First-principles data

RaPo in #225, temperature: 600, bands: hse06, carriers: electrons, doping: 19 / AMSET without the carriers' screening of phonons (r2SCAN's bands fitted to HSE06's, with spin-orbit coupling) / thermoelectric power from AMSET for 10¹⁹ electrons/cm³ at 600 K -317 uV/K / (S²σ)_max (n-type, T = 600 K, AMSET) 10.2 μW/(cm K²) / n-type PF_max at 600 K (AMSET, best axis) 10.2 μW/(cm K²) / AMSET n-type PF_best/PF_worst at 600 K and the optimal doping for the best axis 1.0 / maximum figure of merit zT under electron doping at 600 K using an assumed lattice thermal conductivity 0.39
In₆ReO₁₂ in #148 / HSE06 / calculated smallest direct gap 1.31 eV
LuPt2Ga2 in P-3m1 / r2SCAN, from the Fermi surface / average plasma frequency 5.25 eV
NbVZn₄Ga₂(113) surface in #123 / r²SCAN / electron work function 4.41 eV
Tl₂Ta₂Si₃O₁₂ in #198 / r²SCAN / heat of formation -2.77 eV/atom
K₄Zn₇Sn₆Sb₁₀(112̄0) surface in #160 / r²SCAN / surface energy 0.45 J/m^2
NaNbO₃ (phase Q), (011)-oriented surface / r²SCAN / surface energy 0.85 J/m^2
Nb₂FeOsSb₂ in #115 / r²SCAN / calculated bandgap 0.49 eV
MgHgSb₄(010) surface in #22 / r2SCAN+rVV10 / surface energy 0.47 J/m^2
Ag₂BeSiTe₄(102) surface in #121 / r²SCAN / E_vac − E_VBM 5.18 eV
CdZnInSbTe₂ in #31 / r2SCAN+rVV10 / rigidity modulus 19 GPa / Young modulus 51 GPa
DyLu3Hg4 in Im-3m / the free ion's multiplets / 300 K effective moment of the f-block ion in the free-ion limit 10.6 Bohr magnetons
W₁₅Te₆Se₁₄S₁₀ in #174 / r2SCAN with independent particles and HSE06's gap, where absorption reaches 1 per μm / photon energy at which the absorption coefficient reaches 1 μm⁻¹ 1.13 eV
LiCuFeSnS₄ in #7 / Meep, on r2SCAN with the gap of HSE06 / wire-grid PER at 193 nm 41.9 dB / wire grid polarizer transmission (193 nm) 26 %
TaPdPt₂(114) surface in #139 / r²SCAN / surface energy 2.37 J/m^2
Sn₂GeTa₄O₁₃(100) surface in #1 / PBEsol / surface energy 0.85 J/m^2
Ba₂CaO₃ in #164 / r²SCAN / net spin moment 0.00 Bohr magnetons per atom
hexagonal ReB₂(101̄0) surface in #194 / r²SCAN / surface energy 3.38 J/m^2
BeSeO₄ in #82 / r2SCAN+rVV10 / ρ 3.38 g/cm3 / energy relative to competing phases -57 meV/atom / energy of cohesion 4.46 eV/atom
CaNiH3 in Pm-3m / PBEsol / bulk resistivity at room temperature 2.6 μΩ·cm
SiP in #6 / GW (G0W0@r2SCAN) / calculated bandgap 1.95 eV [observed: SiP (Cmc21): band gap = 1.71 eV]
Cs₂TeSe₂ in #36 / DD-RSH-CAM with spin-orbit coupling / calculated bandgap 2.06 eV
CuBe₂BS₄(112) surface in #111 / r²SCAN / surface energy 0.67 J/m^2
Os₃IrB₄ in #187 / r²SCAN / B0 361 GPa
Mg₄MnTe₄S in #82 / r2SCAN+rVV10, with HSE06's ε∞ / static dielectric constant 7.4
Ba2MgNbO6 in Fm-3m / r²SCAN / transport spin polarisation Pt (negative for minority spin) -100 % / ħω_p (minimum over directions) 1.79 eV / maximum plasma frequency over all directions 1.79 eV / resistivity scaling figure of merit ρ0 × λ 30.6 10⁻¹⁶ Ω m² / ρλ along the best axis 30.6 10⁻¹⁶ Ω m² / (ρλ)_max (worst axis) 30.6 10⁻¹⁶ Ω m²
Ba₂U₃O₁₁ in #144, temperature: 600 / Boltzmann equation in PET-OMat, on a structure that the potential relaxed and DFT didn't / avg. phonon linewidth/frequency (600 K, BTE, ML potential) 34.30 %
scheelite-type RbOsO₄, double counting: following, kelvin: 600 / r2SCAN+DMFT at 600 K, paramagnetic / DMFT gap in the paramagnetic phase 0.0 eV / largest dynamically screened local magnetic moment along a single axis in the paramagnetic phase (DMFT) 0.62 Bohr magnetons / largest single-axis instantaneous local moment from dynamical mean-field theory 1.69 Bohr magnetons
Sc₅MgB₄N₄ in #166 / PBEsol / bulk resistivity at room temperature 29.7 μΩ·cm
perovskite MnVO₃ / r2SCAN+U / volume 10.0 Å³ per atom
Ga in #166, spin-unpolarized / HSE06 / ρ 5.24 g/cm3 [observed: Ga (complex, Cmce): density = 5.91 g/cm³ (298 K)]
GeTe in #36 / r2SCAN+D4 / net spin moment 0.00 Bohr magnetons per atom